## Ba2TeCl3 in I4/mmm
PBE results
total magnetic moment per atom: 0.00 Bohr magnetons per atom

## Li₂CaMgF₆ in R-3
r2SCAN results
heat of formation: -3.65 eV/atom

## Na₄Be₃Si₃As₂ in Pmm2
r2SCAN+rVV10 results
theoretical density: 2.53 g/cc
E_hull (compound itself excluded from the hull): 58 meV/atom
cohesive energy: 3.32 eV/atom

## Gd2S3 in Pnma
r2SCAN+rVV10 results
theoretical density: 6.21 g/cc
E_hull (compound itself excluded from the hull): -51 meV/atom
cohesive energy: 5.95 eV/atom
experiment: density = 6.15 g/cm³ (orthorhombic)

## MnPtCl6 in R-3
r2SCAN results
theoretical density: 4.35 g/cc
cohesive energy: 3.03 eV/atom

## Ag₃PS₃ in R3
r2SCANh results
calculated band-gap energy: 2.45 eV

## VCr₂P in I-4
PBE results
shear modulus: 94 GPa
modulus of elasticity in tension: 247 GPa

## ramsdellite TiO2 in Pnma
PBE results
theoretical density: 3.77 g/cc
E_hull (compound itself excluded from the hull): 59 meV/atom
cohesive energy: 6.84 eV/atom
experiment: density = 3.87 g/cm³ (TiO2-R (ramsdellite)); TiO2 (phase not stated): cohesive energy = 6.62 eV per atom

## beta-Ga₂O₃ in C2/m
HSE06 results
volume per atom: 10.5 Å³/atom
experiment: volume = 10.44 Å³/atom (273 K, diffraction)

## CoOs₃Al₅ in Cmcm
r2SCAN results
volume per atom: 13.2 Å³/atom

## Hf₂RuAu₂ in I4/mmm
r2SCAN results
heat of formation: -0.64 eV/atom

## CaMnO₃ in R-3c, temperature: 1600
PET-OMat, by classical dynamics at 300 K results
linear expansion coefficient α at room temperature from uMLIP molecular dynamics: 17.7 ×10⁻⁶ K⁻¹

## Tm₄SeS₅ in P1
r2SCAN results
heat of formation: -2.35 eV/atom

## FeV3O9 in Pnma
r2SCAN+U results
highest magnetic moment on any atom: 3.99 Bohr magnetons
saturation magnetization: 0.00 T
energy change from FM to the most stable non-FM ordering: -2 meV per magnetic atom

## TlBaPO₄ in Pnma
HSEsol results
volume per atom: 16.6 Å³/atom

## Be₃Ga₂B₂S₉ in P1
HSE06 results
calculated direct gap E_g^dir: 3.55 eV